Within HSE06, rhombohedral MgGeSe3 (space group R-3, #148) is found to have a calculated energy band gap of 0.56 eV.

orthorhombic Ti2Ta (space group Cmcm, #63) was studied in MACE-MPA-0 (machine-learned potential), where its mean atomic volume equals 17.5 A^3/atom.

Within PBEsol, orthorhombic YMoN3 (space group Pmc21, #26) is found to have a low-frequency dielectric constant of 28.2.

InGa4Al3N8 (space group R3m) was studied in HSE06, where its calculated energy band gap equals 2.31 eV.

tetragonal HfTa2WO10 (space group P4mm, #99) was studied in r2SCAN, where its effective mass of electrons equals 1.02 m_0.

Within HISS, hexagonal Mg2TiZn6 (space group P6/mmm, #191) is found to have a calculated energy band gap of 0.00 eV.

perovskite RbVF3 was studied in HSE06, where its mean atomic volume equals 14.8 A^3/atom. Measurements on it find a volume of 14.63 Å³/atom (diffraction).

Within HSE06+D3(BJ), trigonal ordered InSn0.5Ge0.5Te3 (space group P31m, #157) is found to have a calculated energy band gap of 0.51 eV.

Sc2Au2CuZnAl2 (space group P-4m2) was studied in PET-MAD-S 1.6 (machine-learned potential), where its bulk modulus equals 104 GPa.

cubic K2NaAgF6 (space group Fm-3m, #225) (lattice parameters set to K2NaCuF6 values) was studied in SevenNet-0 (machine-learned potential), where its lowest Γ-point phonon frequency excluding acoustic modes (imaginary reported as negative) equals -82.83 cm^-1.

rhombohedral NaRhF6 (space group R-3, #148) ((0001)-plane biaxial strain: -0.8%) was studied in r2SCAN, where its a equals 5.099 angstrom, its lattice constant c equals 14.83 angstrom, its mass per unit volume equals 3.580 g/cc, its mean nearest-neighbour (NN) spacing equals 1.919 angstrom, its minimum first-shell coordination distance d_min of Rh equals 1.867 angstrom and its distance from rhodium to the furthest atom in its first coordination sphere equals 1.867 angstrom. When unstrained NaRhF6 (R-3) is measured, a = 5.24, c = 14.62 Å (powder XRD).

rhombohedral ordered Hg0.5Zn0.5S0.5Se0.5 (space group R3m, #160) was studied in r²SCAN+SOC, where its E_f equals -0.54 eV atom⁻¹.

Within PBEsol, Mg3ZnS2Te2 (space group Pmm2) is found to have a Hill shear modulus of 15.52 GPa, a Hill-averaged Young's modulus of 42.08 GPa, a Poisson's ratio (Voigt–Reuss–Hill average) of 0.356, a polycrystalline longitudinal sound velocity of 4.386 km s⁻¹ and a polycrystalline transverse sound velocity of 2.075 km s⁻¹.

ZrGe5N8 (space group R-3m) was studied in PBEsol, where its mean atomic volume equals 10.7 A^3/atom.

tetragonal LaNiIn3 (space group I-4m2, #119) was studied in LDA, where its electronic density of states near the Fermi level (within about 0.2 eV) equals 0.596 states/eV per atom.

Within HSE06+D3(BJ), trigonal SnPtS4 (space group P-3m1, #164) (2 GPa) is found to have a calculated energy band gap of 1.35 eV.

Within HSE06, Sc5Al3N8 (space group P4mm) is found to have an E_f of -1.70 eV atom⁻¹.

tetragonal Cu2IrMg (space group P4/mmm, #123) was studied in AM05 (remark: doubtful: it includes the strain energy of another functional's geometry), where its E_f equals -0.06 eV atom⁻¹.

Within PBEsol, Sc2Ti3Ir (space group R-3m) is found to have a polycrystalline transverse sound velocity of 2.263 km s⁻¹ and a θD^el of 289.3 K.

BaAl2C2 (space group P-3m1) was studied in r²SCAN+D3(BJ), where its electronic density of states near the Fermi level (within about 0.2 eV) equals 0.200 states/eV per atom.

CuAgB2Se4 (space group P-1) was studied in PBEsol, where its electronic density of states near the Fermi level (within about 0.4 eV) equals 0.227 states/eV per atom, its Hill shear modulus equals 19.57 GPa, its Hill-averaged Young's modulus equals 49.35 GPa, its maximum zone-centre vibrational frequency of the computational cell equals 1018 cm^-1, its Poisson's ratio (Voigt–Reuss–Hill average) equals 0.261 and its polycrystalline longitudinal sound velocity equals 3.292 km s⁻¹.

Within r2SCAN, monoclinic NiPt2Au9 (space group C2/m, #12) ((001)-plane biaxial strain: +3%) (remark: without LO-TO splitting) is found to have a maximum zone-center phonon frequency (no LO-TO splitting) of 187 cm^-1.

Within HISS, Co3Si (space group P63/mmc) (-1.2% uniaxial strain along [0001]) is found to have a calculated energy band gap of 0.00 eV. As measured, unstrained Co3Si (phase not stated) has a band gap of 0 eV (metallic, no gap).

Within HSE06, ScGaAl2N4 (space group Cmmm) (at 16 GPa) is found to have a calculated lowest direct band-gap energy E_dir of 3.594 eV.

tetragonal K2SbO3F (space group I4mm, #107) was studied in PBEsol, where its bulk modulus equals 70 GPa.

SiSe2 (space group P21/c) was studied in LDA, where its mean atomic volume equals 25.1 A^3/atom. Measurements on SiSe2 (Ibam) find a volume of 28.28 Å³/atom (diffraction).

Within HSE06, trigonal Ir2Zn3 (space group P-3m1, #164) is found to have an E_f of -0.07 eV atom⁻¹.

Within vdW-DF-C09, rhombohedral Pd3B2 (space group R-3c, #167) is found to have an E_f of -0.16 eV atom⁻¹.

Within revPBE0, monoclinic RbSbO2 (space group C2/c, #15) is found to have a calculated energy band gap of 3.98 eV.

tetragonal CaPtLi2 (space group P4/mmm, #123) (lattice parameters set to CaPtAu2 values) was studied in r2SCAN, where its lowest Γ-point phonon frequency excluding acoustic modes (imaginary reported as negative) equals -72.57 cm^-1.

Within PBEsol, orthorhombic Ta6Ag3Au (space group Amm2, #38) is found to have a bulk modulus of 190 GPa.

Within HSE06, ZrCuAg2 (space group I-4m2) is found to have a calculated energy band gap of 0.00 eV.